DFT results

tetragonal Al2GaN3 (space group I-4m2), -1.5% uniaxial strain along [001]
functional: DFT (PBEsol)
lowest ω_opt(Γ) (< 0 if imaginary): 212.7 cm⁻¹
relative permittivity ε_r (electronic contribution, averaged over directions): 4.987
zero-frequency electronic refractive index (directional average): 2.233
linear birefringence (e-ray index minus o-ray index): -0.002
experiment: Al2GaN3 (alloy, P63mc): refractive index = 2.211 (film, along c, prism coupling at 632.8 nm)

cubic CdPtTaLi (space group F-43m)
functional: PET-OMat-S (machine-learned potential)
lowest ω_opt(Γ) (< 0 if imaginary): 132.4 cm⁻¹